Cs2LiInCl6 (R-3m) (biaxially strained by +1.6% in the (0001) plane, cell otherwise fixed) was studied in HSE06@PBE, where its calculated band-gap energy equals 4.70 eV.

Within GGA-PBEsol, AuCuSn2 (Imm2) is found to have an atomic volume of 20.5 Å^3/atom.

Within GGA-PBEsol, NaLi2Sc3N3Cl3 (Cm) ((010) biaxial strain, ε = +2.4%) (remark: doubtful) is found to have a directionally averaged hole effective mass (harmonic mean) of 4.034 m₀.

Within GFN1-xTB (tight binding), CaTi2O5 (Pmmn) (at 5 GPa) (remark: doubtful: it relaxed to a cell whose proportions differ from the given one's by over 8%) is found to have an atomic volume of 8.4 Å^3/atom.

Li4TaBiV2O12 (R3) ((0001) biaxial strain, ε = +2.4%) was studied in MACE-MPA-0 (machine-learned potential), where its atomic volume equals 11.0 Å^3/atom.

Within rev-vdW-DF2, Sn2Ge2SeTe3 (Pm) (ε = -2.25% along [100], all other strain components zero) is found to have an elastic strain energy of 1.783 meV per atom and a uniaxial stress (+ tensile, − compressive) of -0.858 GPa.

D019 YAl3 (biaxially strained by -3.6% in the (0001) plane, cell otherwise fixed) was studied in DFT-LDA, where its electronic density of states near the Fermi level (within about 0.2 eV) equals 0.432 states/eV per atom and its mean in-plane normal stress in the tension-positive convention equals -7.250 GPa.

Within MACE-MPA-0 (machine-learned potential), HfNbO4 (R-3m) is found to have a c44 of 154.6 GPa, a VRH Poisson's ratio of 0.345, an isotropic aggregate V_P of 6.806 km s⁻¹, a v_t (polycrystal) of 3.310 km s⁻¹ and an elastic Debye temperature θ_D of 501.4 K.

Within rigid-ion Morse (force field), ScAlO3 (C2/c) (at 8 GPa) is found to have an atomic volume of 9.5 Å^3/atom. In experiments on ScAlO3 (Pnma) at ambient pressure, the volume is 9.30 Å³/atom (283 K, diffraction).

Hg2Zn2Se2TeS (P3m1) was studied in GGA-PBEsol, where its formation energy from the elements equals -0.36 eV atom⁻¹.

Mg2Zn2S3Se (Pm) was studied in HSE06@PBE, where its calculated minimum direct band gap equals 2.949 eV.

Within GW (G0W0@PBE), HfPtS4 (P2/m) is found to have a calculated minimum direct band gap of 1.587 eV.